Q: What does PBE give for PbSi4C5 in R3m (-1.2% biaxial strain in the (0001) plane)?
A: The atomic volume is 12 A^3/atom.

Task: estimate the PBEsol result for HfTi3Si4 in Pmmn.
Answer: near-Fermi-level density of states (DOS, window half-width ≈ 0.4 eV) 0.575 states/eV per atom

Q: What does r²SCAN give for TiTaWCo9 in P3m1 (+2.4% uniaxial strain along [0001])?
A: The cell length a is 5.022 angstrom, the lattice parameter c is 6.327 angstrom, the density is 11.33 g/cm3, the ⟨d_NN⟩ is 2.501 angstrom, the shortest Co–neighbor distance in the first coordination shell is 2.493 angstrom and the longest Co bond length in the first coordination shell is 2.587 angstrom.

Task: estimate the AM05 result for Ti₄Co₇Si₆ in Im3̄m.
Answer: near-Fermi-level density of states (DOS, window half-width ≈ 0.4 eV) 0.465 states/eV per atom

Task: estimate the r2SCAN+D4 result for epsilon-InSe in P-6m2 (remark: doubtful: it includes the strain energy of another functional's geometry).
Answer: formation energy from the elements -0.7 eV per atom
As measured, InSe (phase not stated) has a formation enthalpy of -28.2 kcal/mol (298 K, combustion calorimetry).

Task: estimate the PBE result for GeSn2 in P-3m1 (at 4.5 GPa).
Answer: near-Fermi-level density of states (DOS, window half-width ≈ 0.2 eV) 0.079 states/eV per atom

Q: What does HSE06@PBE give for orthorhombic MgGeN2 in Pna21 (+3% uniaxial strain along [010])?
A: The computed E_g is 3.9 eV.
As measured, MgGeN2 (Pna21) has a band gap of 4.28 eV (film, optical transmittance).

Task: estimate the r²SCAN result for LuGa3 in Pm-3m.
Answer: elastic modulus C44 44.78 GPa, Poisson's ratio from the Hill-averaged bulk and shear moduli 0.259, polycrystalline longitudinal sound velocity 3.983 km s⁻¹, polycrystalline transverse sound velocity 2.273 km s⁻¹ and Θ_D (elastic) 286.9 K
Measurements on LuGa3 (Pm-3m) find a Debye temperature of 187 K (AuCu3 type, single crystal, Bloch-Grüneisen fit to resistivity).

Q: What does r²SCAN give for Hf3NbO8 in Pm-3m (at 4.5 GPa)?
A: The cell length a is 4.995 angstrom, the density is 10.08 g/cm3 and the ⟨d_NN⟩ is 2.161 angstrom.

Q: What does SevenNet-0 (machine-learned potential) give for Ti4TaN5 in Immm?
A: The formation energy from the elements is -1.7 eV per atom.

Q: What does r²SCAN give for CoPdNiSi6 in Imm2 (+1.6% uniaxial strain along [010], other dimensions held)?
A: The ⟨d_NN⟩ is 2.338 angstrom, the shortest Ni–neighbor distance in the first coordination shell is 2.343 angstrom and the longest Ni bond length in the first coordination shell is 2.366 angstrom.

Task: estimate the PET-OMAD-S (machine-learned potential) result for a freestanding sheet of GaP (at the lattice parameters of GaAs).
Answer: lowest optical phonon frequency at Γ (imaginary shown as negative) 72.24 cm-1

Q: What does PET-OMat-S (machine-learned potential) give for MnNbP2 in P-3m1?
A: The elastic modulus C44 is 169.0 GPa, the Poisson's ratio from the Hill-averaged bulk and shear moduli is 0.235, the polycrystalline longitudinal sound velocity is 6.636 km s⁻¹, the polycrystalline transverse sound velocity is 3.906 km s⁻¹ and the Θ_D (elastic) is 525.8 K.

Q: What does PET-MAD-S 1.6 (machine-learned potential) give for PbC in R-3m?
A: The formation energy from the elements is 0.9 eV per atom.

Task: estimate the r²SCAN result for K₆Si₂O₇ in P2₁/c (biaxially strained by +3% in the (100) plane).
Answer: electron effective mass 0.48 m_e

Q: What does PBEsol give for 4H-ZnS (remark: without LO-TO splitting)?
A: The top zone-centre optical mode is 338 cm-1.
Experiment gives ZnS (F-43m) a highest zone-centre phonon of 276.9 cm⁻¹ (inelastic neutron scattering at room temperature).

Task: estimate the r²SCAN result for KSr₂V₃O₁₀ in P4/mmm.
Answer: maximum atom-resolved spin moment 0.000 μ_B

Task: estimate the PBE result for SnS₂ in Pa3̄ (remark: doubtful).
Answer: polycrystalline longitudinal sound velocity 4.633 km s⁻¹, polycrystalline transverse sound velocity 2.125 km s⁻¹ and Θ_D (elastic) 255.4 K

Task: estimate the PBE0@PBE result for berlinite (AlPO4) in P3221.
Answer: computed E_g 8.4 eV
Measurements on AlPO4 (phase not stated) find an optical gap of 8.1 eV.

Task: estimate the PBEsol result for CdZnTe₂ in P3m1.
Answer: lowest optical phonon frequency at Γ (imaginary shown as negative) 34.28 cm-1

Task: estimate the MACE-MPA-0 (machine-learned potential) result for W₂MoCrC₄ in Pmm2.
Answer: incompressibility 383 GPa

Task: estimate the HSE06 result for TiSiO4 in F-43m (+1.2% shear strain between [110] and [001]) (remark: doubtful: it includes the strain energy of another functional's geometry).
Answer: E(ε) − E(0) 0.384 meV per atom

Q: What does MACE-MPA-0 (machine-learned potential) give for galena (PbS) in Fm-3m (started as R3m)?
A: The atomic volume is 27 A^3/atom.
Experiment gives PbS (Fm-3m) a volume of 25.91 Å³/atom (150 K, diffraction).

Task: estimate the PBE+D3(BJ) result for 2H-WSe₂ (at a pressure of 1.5 GPa).
Answer: static dielectric constant κ 14
Experimentally, WSe2 (P63/mmc) at ambient pressure has a static permittivity of 9 (along c).

Task: estimate the PET-OMAD-S (machine-learned potential) result for AlB2-type NbB₂ (ε_biax = +2.4% in the (0001) plane, all other strains zero).
Answer: E(ε) − E(0) 20.17 meV per atom and mean in-plane stress (negative in compression) 13.99 GPa

Task: estimate the HSE06@PBE result for CdZnSSe in P3m1 (ε_biax = +1.5% in the (0001) plane, all other strains zero).
Answer: computed E_g 1.6 eV
Experimentally, Cd0.5Zn0.5S0.5Se0.5 (wurtzite, P63mc) has a band gap of 2.45 eV (film, 300 K, optical transmission).

Task: estimate the MACE-MPA-0 (machine-learned potential) result for IrCo₂PdSi₄ in Pm.
Answer: lowest optical phonon frequency at Γ (imaginary shown as negative) 97.05 cm-1

Task: estimate the PBE result for La2NiZnSb4 in P-4m2 (-2.4% biaxial strain in the (110) plane) (remark: doubtful).
Answer: E(ε) − E(0) 10.70 meV per atom

Q: What does rev-vdW-DF2 give for FeCl₂ in C2/m (remark: not the ground state)?
A: The net spin moment is 0.0 Bohr magnetons per atom.
Experiment gives FeCl2 (R-3m) a saturation moment per atom of 1.467 μB (single crystal, in a saturating field, 4.2 K, saturation magnetisation above the metamagnetic transition).

Task: estimate the RPBE result for B2 YZn in Pm3̄m.
Answer: computed E_g 0.0 eV
In the lab, it shows a band gap of 0 eV (a metal, no gap).

Q: What does PBEsol give for ScCu₂GaO₄ in P3̄m1?
A: The atomic volume is 12 A^3/atom.

Task: estimate the PBEsol result for ZrMoCN in P3m1 (+4.5% shear, axes [0001] and [112̄0]).
Answer: near-Fermi-level density of states (DOS, window half-width ≈ 0.2 eV) 0.695 states/eV per atom, average v_F 3.215 10⁵ m/s, E(ε) − E(0) 12.21 meV per atom and shear component of the stress tensor 7.459 GPa